According to HSE06, Cd2Sn2AsP3 (C2) has a calculated least direct gap of 0.97 eV and a calculated band gap with spin-orbit coupling of 0.94 eV.
At the HSEsol level, Ag₈ClIn₈Te₁₅ (C2, no. 5) shows an energy of formation of -0.36 eV/atom.
At the r²SCAN, against HSE06's band edges level, the Au_Sn defect in Ca₇N₆Sn (Ibam, no. 72) shows a defect's donor level, below the conduction-band bottom of 0.85 eV, a defect's acceptor level, above the valence-band top of 1.24 eV and a defect's deepest level, from the nearer band edge of 0.85 eV.
At the HSE06 level, ordered Zr₀.₄Ti₀.₆SnO₃ (Pmm2, no. 25) shows a calculated band gap of 2.27 eV.
At the r2SCAN level, the (10-14) facet of nickel(II) stannate (R-3, no. 148) shows a surface energy of 1.24 J/m2.
At the the study of a defect (r²SCAN+rVV10, against HSE06's band edges) level, the Sb_Te defect in In₂Se₄Te (I4/m, no. 87) shows a defect's formation energy in mid-gap, under the growth that favours it of 0.98 eV.
According to HSE06, dipotassium selenide (Pnma, no. 62) has a calculated band gap of 2.96 eV.
At the the study of a defect (r²SCAN, against HSE06's band edges) level, the Sb_Zr defect in orthorhombic lead(II) zirconate shows a defect's formation energy in mid-gap, under the growth that favours it of -0.17 eV.
At the r2SCAN level, BaCu₂Ge (P6₃/mmc, no. 194) shows a shear modulus of 23 GPa and a Young's modulus of 62 GPa.
At the HSE06 level, zircon-type LuPO4 (I41/amd) shows a calculated band gap of 7.99 eV. In experiments on it, the optical gap is 8.6 eV (host exciton creation energy).
According to the study of a molecule's splitting in DFT (r²SCAN, on a path from the gas that only a learned potential relaxed), the (100) facet of Bi₂La₅Tl₂ (Cmce, no. 64) (remark: on (100)) has a barrier to splitting gaseous H2 in r2SCAN of 0 eV.
At the r2SCAN level, the (10-11) facet of Al₂As₂O₇Sr (R32, no. 155) (remark: may be polar) shows a surface energy of 1.33 J/m2.
According to r2SCAN, M-type gadolinium orthotantalate (C2/c, no. 15) has a largest atomic moment of 6.87 μB, a magnetisation of 0.00 T and a lead of parallel spins over the best other order of -1 meV per magnetic atom. In experiments on GdTaO4 (C2/c), the saturation moment per atom is 1.147 μB (powder, saturating magnetisation at 2 K and 9 T).
At the r2SCAN level, Si3As4 (I-42m) shows a density of 4.17 g/cm³, an energy above competing phases of 66 meV/atom and a cohesive energy of 3.69 eV/atom.
According to r2SCAN, the V_O[0] defect in MnNiO₆Sm₂ (P2₁/c, no. 14) (O-rich conditions) has a defect formation energy of 4.27 eV.
At the r2SCAN level, the (001) facet of Dy₂Rh₃Si₅ (C2/c, no. 15) shows a surface energy of 1.41 J/m2.
According to PBEsol, Co₇Mo₆ (R-3m, no. 166) has a shear modulus of 142 GPa and a Young's modulus of 367 GPa.
According to HSE06, as a correction to r²SCAN+rVV10, the (100) facet of CaF₆Sn (Fm-3m, no. 225) has an ionisation energy by HSE06 of 11.64 eV and an electron affinity by HSE06 at the most stable face of 3.51 eV.
According to r²SCAN+rVV10, Bi₇MnSb₂₄Se₄₈ (Cm, no. 8) (remark: the magnetic order is undecided) has a largest atomic moment of 4.35 μB, a magnetisation of 0.02 T, a size of the spin polarisation at Fermi level of 10 % and a lead of parallel spins over the best other order of 0.0 meV per magnetic atom.
According to r²SCAN+U, O₈P₂PbV (P2₁2₁2₁, no. 19) has a volume of 12.8 Å³/atom.
At the r²SCAN+rVV10 level, scrutinyite-type tin(IV) oxide shows a net moment of 0.00 μB/atom.
At the r2SCAN level, BaLi₂S₄Sn (I-42m, no. 121) shows an electronic permittivity by r2SCAN of 4.62.
According to r2SCAN, B₆Co₂₁Mn₂ (Fm-3m, no. 225) has a bulk modulus of 201 GPa.
At the HSE06 level, copper germanium selenide (Cc, no. 9) shows an energy of formation of -0.35 eV/atom. In the lab, it shows a formation enthalpy of -0.3004 eV/atom (powder, 298 K, EMF with a solid Cu+ electrolyte).
According to r2SCAN, AgMoO₆P (P2₁/c, no. 14) has a shear modulus of 32 GPa and a Young's modulus of 83 GPa.
At the r2SCAN level, ordered Sc₃.₅In₁.₅N (Cmmm, no. 65) shows a shear modulus of 68 GPa and a Young's modulus of 165 GPa.
At the DD-r²SCANH with spin-orbit coupling level, yttrium gallium garnet (YGG) shows an excess of the least direct gap over the band gap by DD-r2SCANH of 0.00 eV.
At the r²SCAN+rVV10 level, tin(II) sulfate (P-1, no. 2) shows a bulk modulus of 29 GPa.
At the HSE06 level, AgZn2AlSe4 (I-42m) shows a calculated least direct gap of 2.26 eV and a calculated band gap with spin-orbit coupling of 2.18 eV.
According to r2SCAN, the Heᵢ defect in Co₇Ge (Pmm2, no. 25) has a binding energy of one added He atom of -4.49 eV, a volume that one added He atom takes up of 9.1 Å³ and a change of the cell's net moment with one He atom added of 0.69 μB.
At the r2SCAN level, SiZnZr₄ (P4/mcc, no. 124) shows a bulk modulus of 116 GPa.
According to r2SCAN, tetragonal yttrium digermanate has a bulk modulus of 147 GPa.